According to DFT (LDA), NiCo8Nb2Ta (space group Pmm2) has a maximum spin magnetic moment on a single atom of 0.214 μ_B. According to DFT-PBE, NiCoHfY (space group Pmc21) has a volume per atom of 18 A^3/atom. At the DFT-PBEsol level, the (110) face of TiHfGe2Si2 (space group F222) (slab thickness = 6.4 Å) shows a density of states within about 0.2 eV of the Fermi energy of 0.478 states/eV per atom. According to DFT (r2SCAN), W6Ti (space group Fmmm) has a volume per atom of 16 A^3/atom. According to DFT-PBE, Mo2Ta2CN (space group I-4m2) has a density of states within about 0.2 eV of the Fermi energy of 0.454 states/eV per atom. According to DFT-PBE, BaCaZr2O6 (space group P4/mmm) has a unit cell dimension a of 4.184 Å, a cell parameter along the c axis of 8.363 Å, a theoretical density of 5.171 g cm⁻³, a mean nearest-neighbour distance of 2.249 Å and an average distance d_avg from Ca to the 12 nearest atoms of 2.915 Å. At the DFT (LDA) level, Cd substituting for In (site 2 of 2) in In2BAlN4 (space group I-4) (1 in 10) (remark: doubtful: the moment doesn't fit the electron count, so bands are partly filled on this k-mesh) shows a M_tot per cell of 0.587 μ_B and a maximum spin magnetic moment on a single atom of 0.066 μ_B. According to r²SCAN+D3(BJ), a sheet of GaIn2SeS3 (space group P3m1) (2-layer-thick film) has a density of states within about 0.2 eV of the Fermi energy of 0.423 states/eV per atom. According to DFT-PBE, the (010) surface of alpha-ZrSi (space group Pnma) (9.5 Å film) has an E_vac − EF of 3.5 eV. At the DFT-PBE level, the (110) face of Fe2BaS3 (space group Cmcm) (slab thickness = 6.8 Å) (remark: doubtful) shows a surface energy of 0.3 J/m2. According to DFT-PBEsol, a neutral native nitrogen interstitial in ordered Zr0.5Ti0.5N (space group R-3m) (28-atom host supercell) has a density of states within about 0.4 eV of the Fermi energy of 0.347 states/eV per atom. At the DFT (LDA) level, SnNbSe3S (space group Pm) (remark: doubtful: it includes the strain energy of another functional's geometry) shows a formation energy referenced to the P2/m phases of NbSnS4 and NbSnSe4 of -3.026 meV/atom. According to DFT (r2SCAN), Ge5C (space group I-4m2) has a density of states within about 0.4 eV of the Fermi energy of 0.097 states/eV per atom. At the DFT-PBEsol level, the (110) surface of AlScGaN3 (space group I4mm) (8.6 Å film) shows a mean nearest-neighbour distance of 2.033 Å, a separation of the film's two opposite outermost atomic planes of 6.603 Å and a shortest interatomic distance d_min of 1.975 Å. At the RPBE+D3 level, the (11-20) face of ordered AlP0.5Sb0.5 (space group P3m1) (slab thickness = 12.3 Å) (remark: doubtful: it includes the strain energy of another functional's geometry) shows a surface energy of 0.6 J/m2. According to DFT-PBEsol, Sn2SiGeO8 (space group Immm) has a calculated bandgap of 1.7 eV. At the DFT-PBE level, the (010) face of ordered WGe0.5Si1.5 (space group Amm2) (slab thickness = 9.2 Å) shows a surface energy of 2.0 J/m2. At the DFT-PBE level, the (010) face of NiCo2Fe3 (space group Cmmm) (slab thickness = 11.7 Å) shows a surface energy of 2.3 J/m2. According to DFT-PBEsol, the (10-10) face of HgCaSb (space group P-62m) (slab thickness = 20.7 Å) has a mean nearest-neighbour distance of 3.032 Å, a separation of the film's two opposite outermost atomic planes of 18.68 Å and a shortest interatomic distance d_min of 2.876 Å. At the DFT-PBE level, the (001) face of monoclinic hafnia (space group P21/c) (slab thickness = 5.3 Å) (remark: doubtful: the cells may differ in a second way, such as a distortion that only some of them made, so their differences needn't come from the stated change) shows a mean nearest-neighbour distance of 1.992 Å, a separation of the film's two opposite outermost atomic planes of 4.494 Å and a shortest interatomic distance d_min of 1.981 Å. At the DFT (LDA) level, a sheet of 1T-hafnium diselenide (space group P-3m1) (2-layer-thick film) shows a calculated Eg (direct) of 1.317 eV. Measurements on bulk HfSe2 (1T, P-3m1) find a smallest direct gap of 2.02 eV (reflectivity). According to DFT-PBE, a substitutional aluminum impurity at the nickel site in rammelsbergite (nickel diarsenide) (space group Pnnm) (25% Al doping) has a density of states within about 0.4 eV of the Fermi energy of 0.350 states/eV per atom. According to DFT-PBEsol, the (11-20) face of Co2Fe (space group P-6m2) (slab thickness = 6.1 Å) has an E_vac − EF of 4.4 eV. At the PET-OMAD-S (machine-learned potential) level, ordered Ga0.5Al1.5O3 (space group R-3) shows a volume per atom of 9 A^3/atom. According to SevenNet-0+D3(BJ) (machine-learned potential), a neutral P-on-Ga antisite in GaAl2P3 (space group P3m1) (24-atom cell, from the pure elements) has a formation energy of 1.3 eV. According to DFT (r2SCAN), the (010) surface of MgCdHgTe3 (space group Imm2) (6.9 Å film) has an ionization energy of 5.4 eV. At the DFT-PBEsol level, the (11-20) face of WZrN2 (space group P-6m2) (slab thickness = 3.6 Å) shows an E_vac − EF of 3.1 eV. According to DFT-PBEsol, B substituting for C in BaCO3 (space group C2/m) (16.7% B) has a unit cell dimension a of 7.405 Å, a length of lattice vector b of 5.272 Å, a cell parameter along the c axis of 8.763 Å, an average nearest-neighbor distance at the 3-coordinate dopant site of 1.368 Å and a relative change in volume per atom of 0.796 %. According to DFT (r2SCAN), the (11-20) face of ScInO3 (space group R3c) (slab thickness = 5.5 Å) has an ionization energy of 6.7 eV. At the DFT-PBE level, a neutral Ba vacancy in BaPd2As2 (space group P2/m) (30-atom cell, from the pure elements) (remark: doubtful: it includes the strain energy of another functional's geometry) shows a formation energy of 3.4 eV. At the DFT-PBEsol level, a substitutional carbon impurity at the nitrogen site (site 4 of 8) in ordered Si0.5Ge2.5N4 (space group Pm) (substitution level 1/16) shows a unit cell dimension a of 8.003 Å, a length of lattice vector b of 3.083 Å, a cell parameter along the c axis of 8.037 Å, an average nearest-neighbor distance at the 3-coordinate dopant site of 1.891 Å and a relative change in volume per atom of 1.095 %. At the DFT (LDA) level, a neutral germanium-on-tin antisite defect (next to 1 Ge and 3 Sn) in ordered Sn0.25Ge0.625Si0.125 (space group R3m) (32-atom supercell, elemental reference states) (remark: doubtful: it includes the strain energy of another functional's geometry) shows a formation energy of -0.2 eV.